First-principles data

formula	symmetry	system	functional	remark	result	lab value
Ba₂SnTe₃	C2/c	+0.75% (001) biaxial strain	B1WC	-	calculated minimum vertical band gap 2.558 eV	-
BiNi₈CuSn₂	P3m1	-	AM05	-	DOS near EF (about ±0.4 eV) 0.778 states/eV per atom	-
TaMoCo₄Al₂	P4/mmm	-	LDA (VWN)	-	DOS near EF (about ±0.2 eV) 0.917 states/eV per atom; electron spin polarization in an energy window around EF -28.93 %; maximum site-projected spin moment 0.852 Bohr magnetons	-
V4AlB5	Amm2	at 1.5 GPa	PBEsol	-	DOS near EF (about ±0.2 eV) 0.466 states/eV per atom	-
LaSe₂	Pma2	-	r²SCAN	-	unit-cell parameter a 8.521 angstrom; length of lattice vector b 4.274 angstrom; c-axis lattice parameter 8.647 angstrom; density ρ 6.262 g/cc; nearest-neighbor distance averaged over all atoms 2.930 angstrom	-
CS₂	P4₂/mnm	+1.5% (001) biaxial strain	PET-OMAD-S+D3(BJ) (machine-learned potential)	doubtful: it relaxed to a cell whose proportions differ from the given one's by over 8%; without LO-TO splitting	maximum zone-center phonon frequency (no LO-TO splitting) 1516 1/cm	unstrained CS2 (Cmce): highest zone-centre phonon = 1530 cm⁻¹ (ATR infrared)
Mg2BeCd3Te6	P3m1	-	r²SCANh	-	calculated Eg 2.13 eV	-
Ta₂Ni₅Pd₅	Pmmm	-	PET-OMat-S (machine-learned potential)	without LO-TO splitting	maximum zone-center phonon frequency (no LO-TO splitting) 227 1/cm	-
VMo₂NbSe₈	P2/m	-	PBEsol	-	enthalpy of formation -0.52 eV/atom	-
TaVN2	P-3m1	-	MACE-MPA-0 (machine-learned potential)	-	volume 10.0 Å³/atom	-
CaAg₆Ge₂	P4/mmm	same cell size and shape as CaAg₆Sn₂	r²SCAN	-	DOS near EF (about ±0.2 eV) 0.271 states/eV per atom; Voigt–Reuss–Hill shear modulus 16.52 GPa; E_VRH 43.95 GPa; elastic modulus C11 75.34 GPa; elastic modulus C13 35.79 GPa; elastic modulus C33 70.25 GPa	-
RbK₄AgAs₂	R-3m	-	MACE-MPA-0 (machine-learned potential)	-	Voigt–Reuss–Hill shear modulus 6.83 GPa; E_VRH 17.94 GPa; elastic modulus C11 30.12 GPa; elastic modulus C12 13.00 GPa; elastic modulus C13 6.26 GPa; elastic modulus C33 32.58 GPa	-
Pb₄Zn₂Se₃Te₃	C2/m	external pressure of 4.5 GPa	SevenNet-0 (machine-learned potential)	-	volume 26.6 Å³/atom	-
HfH₄	C2/c	external pressure of 2 GPa	LDA	-	DOS near EF (about ±0.2 eV) 0.064 states/eV per atom	-
Lu₃O	P6₃/mcm	-0.8% (10-10) biaxial strain	r²SCAN	-	volume 21.3 Å³/atom	-
Au₂In₂Sb	P-3m1	-	LDA	doubtful	DOS near EF (about ±0.2 eV) 0.384 states/eV per atom	-
C₁₇H₁₃F₃O₅S	P-1	external pressure of 1 GPa	HSE06+D3(BJ)	without LO-TO splitting	maximum zone-center phonon frequency (no LO-TO splitting) 3276 1/cm	-
LaSc₃Co₄Ge₂Si₂	I4mm	-3% (001) biaxial strain	r²SCAN+SOC	-	volume 16.6 Å³/atom	-
CuPbF₆	R-3	-	r²SCAN	-	DOS near EF (about ±0.4 eV) 0.265 states/eV per atom; electron spin polarization in an energy window around EF -98.17 %; maximum site-projected spin moment 0.841 Bohr magnetons	-
Ir₃Si₄	R-3m	-	HSE06	doubtful: it includes the strain energy of another functional's geometry	enthalpy of formation -0.65 eV/atom	-
ZrS	P4/nmm	+3% (110) biaxial strain	r²SCAN	-	DOS near EF (about ±0.2 eV) 0.670 states/eV per atom; average vF 4.490 10⁵ m/s; strain energy Es 24.93 meV atom⁻¹; mean in-plane normal stress in the tension-positive convention 6.808 GPa	-
Hf₂In₂C	R-3m	+1.5% (0001) biaxial strain	PET-OMat-S (machine-learned potential)	-	strain energy Es 6.170 meV atom⁻¹; mean in-plane normal stress in the tension-positive convention 3.261 GPa	-
Y4P3Bi	Pm-3m	-	MACE-MPA-0 (machine-learned potential)	-	volume 25.1 Å³/atom	-
MoBr₄	C2/m	+1.6% uniaxial deformation along [001]	rVV10	-	volume 27.7 Å³/atom	-